KEuPSe4 (Pnma): calculated and measured properties

Volume. Calculations give 28.69 Å³/atom with r2SCAN+rVV10. Measurements give 30.28 Å³/atom (170 K, diffraction).